Q: What does revPBE give for a sheet of ZnBi2Te4 (+2.4% biaxial strain in its plane)?
A: The EA is 4.58 eV.

Task: estimate the HSE result for Sr2ZrTiO6 (P4mm) (on the lattice of Ba2ZrTiO6).
Answer: computed minimum direct band gap 4.114 eV

Task: estimate the GGA-PBEsol result for rhombohedral In2O3 (ε_biax = -0.8% in the (0001) plane).
Answer: cell volume per atom 12.7 Å³/atom
Experimentally, unstrained In2O3 (R-3c) has a volume of 12.61 Å³/atom (diffraction).

Task: estimate the GGA-PBE result for Ga2CaAs2 (R-3m, #166) (+2% [11-20] uniaxial strain).
Answer: min. optical phonon freq. at Γ (imag. as negative) 69.39 cm⁻¹

Q: What does rev-vdW-DF2 give for Sn2CGe (P3m1, #156)?
A: The E_form is 0.69 eV/atom.

Task: estimate the HSEsol result for CdZnO2 (P3m1).
Answer: computed minimum direct band gap 1.327 eV

Q: What does GGA-PBE give for In3SrNaP4 (P-43m, #215) (remark: without LO-TO splitting)?
A: The highest Γ-point phonon frequency is 346 cm⁻¹.

Task: estimate the RPBE result for NbTaC2 (R-3m, #166) (remark: doubtful: it includes the strain energy of another functional's geometry).
Answer: energy per atom referenced to the P3m1 atomic arrangement -2.051 meV atom⁻¹

Q: What does GGA-PBE give for VBiO4 (P-4m2, #115) (at the lattice parameters of BiTaO4)?
A: The total magnetic moment per atom is 0.02 μB/atom.

Task: estimate the GGA-PBEsol result for GaInCs2Se4 (I-42m, #121) (remark: without LO-TO splitting).
Answer: highest Γ-point phonon frequency 249 cm⁻¹

Q: What does rev-vdW-DF2 give for WReTe4 (P-6m2, #187)?
A: The density of states within about 0.2 eV of the Fermi energy is 0.575 states/eV per atom.

Task: estimate the MACE-MPA-0 (machine-learned potential) result for AlPt (R-3m).
Answer: cell volume per atom 15.0 Å³/atom

Q: What does optB88-vdW give for 3R graphite (C) (input structure: variant 2 in space group R-3m)?
A: The ΔE relative to P63/mmc is -1.65 meV atom⁻¹.

Task: estimate the GGA-PBEsol result for Ag4NaP2 (R-3m, #166).
Answer: density of states within about 0.2 eV of the Fermi energy 0.280 states/eV per atom

Task: estimate the GGA-PBE result for Al2YLaO6 (P-3m1, #164).
Answer: E_form -3.16 eV/atom

Q: What does MACE-MPA-0+D3(BJ) (machine-learned potential) give for MnMgTe2 (P-4m2, #115) (+1.2% [001] uniaxial strain)?
A: The maximum zone-centre phonon frequency ω_max of the modelled cell is 254.5 cm⁻¹, the ΔE vs. the undeformed cell is 0.263 meV atom⁻¹ and the longitudinal stress in uniaxial tension (+) or compression (−) is 0.224 GPa.

Task: estimate the PBE+D3(BJ) result for trigonal Te (P3121) (-1% biaxial strain in the (10-10) plane).
Answer: c lattice constant 5.904 Å, density 6.735 g/cc, mean NN distance 2.905 Å, shortest Te–neighbor distance in the first coordination shell 2.903 Å, first-shell Te bond distance (max.) 2.908 Å and out-of-plane strain normal to (10-10) 1.208 %
As measured, unstrained Te (hexagonal (A8), P3121) has a = 4.457, c = 5.929 Å (293 K). As measured, unstrained Te (hexagonal-rhombohedral, metallic, P3121) has a density of 6.24 g/cm³.

Q: What does bond-order (force field) give for ZnTe (F-43m, #216) (ε_biax = +2.25% in the (001) plane)?
A: The cell volume per atom is 27.8 Å³/atom.
Measurements on unstrained ZnTe (F-43m) find a volume of 28.08 Å³/atom (diffraction).

Task: estimate the SCAN result for glaserite-type NaK3Se2O8 (+1.5% [1-100] uniaxial strain) (remark: doubtful).
Answer: hole conductivity effective mass (directional harmonic mean) 5.948 m_0

Q: What does r²SCAN give for ZrNbTaHfO8 (Cmm2, #35) (uniaxial [100] strain of +3%, laterally clamped)?
A: The mean NN distance is 2.044 Å, the shortest Ta–neighbor distance in the first coordination shell is 2.019 Å and the first-shell Ta bond distance (max.) is 2.039 Å.

Task: estimate the r²SCAN result for Sn2Cu3Ni3 (Pm, #6) (+1% [100] uniaxial strain).
Answer: cell volume per atom 13.2 Å³/atom

Q: What does LAK give for BiAuH4 (Cmmm, #65) (under an applied pressure of 2 GPa)?
A: The density of states within about 0.2 eV of the Fermi energy is 0.196 states/eV per atom.

Task: estimate the r²SCAN result for Al2Zn (I4/mmm, #139) (under an applied pressure of 4 GPa).
Answer: density of states within about 0.2 eV of the Fermi energy 0.342 states/eV per atom and Fermi-surface average of v_F 13.23 10⁵ m/s

Q: What does GGA-PBEsol give for SiO2 (Pna21, #33) (+2.4% [001] uniaxial strain)?
A: The cell volume per atom is 15.3 Å³/atom.
Measurements on unstrained SiO2 (P3121) find a volume of 12.62 Å³/atom (diffraction).

Q: What does GGA-PBE give for ZnK4P2 (R-3m, #166) (remark: doubtful)?
A: The static k value is 8.8.

Q: What does Buckingham (force field) give for TiO2 (P6222, #180) (ε_biax = -1.5% in the (11-20) plane)?
A: The ΔE vs. the undeformed cell is 1.692 meV atom⁻¹ and the avg. in-plane stress (+ = tension) is -0.815 GPa.

Q: What does GGA-PBE give for Sr2SiCO6 (R32) (+1% biaxial strain in the (0001) plane) (remark: without LO-TO splitting)?
A: The highest Γ-point phonon frequency is 1343 cm⁻¹.

Task: estimate the GGA-PBEsol result for HfMo3N4 (P-3m1) (-4.5% biaxial strain in the (0001) plane).
Answer: cell volume per atom 9.6 Å³/atom

Task: estimate the GGA-PBEsol result for B1 InN (remark: doubtful: the gap is so narrow that the bands may be crossed or inverted).
Answer: computed band gap E_g 0.03 eV
In experiments on InN (phase not stated), the band gap is 0.7 eV (298 K, low doping, approximate).

Task: estimate the HSE06@PBE result for AlGa5N6 (R3, #146).
Answer: computed minimum direct band gap 3.598 eV

Task: estimate the r²SCAN+rVV10 result for hexagonal WSi2 (P6222) (-2% biaxial strain in the (11-20) plane).
Answer: ΔE vs. the undeformed cell 19.97 meV atom⁻¹ and avg. in-plane stress (+ = tension) -12.49 GPa

Q: What does DFT-LDA give for In2AsSb (P-4m2, #115) (remark: doubtful)?
A: The G_H is 23.27 GPa, the Young's modulus (Voigt–Reuss–Hill average) is 60.77 GPa, the C11 is 87.31 GPa, the C12 is 28.11 GPa, the C13 is 41.24 GPa and the C33 is 74.11 GPa.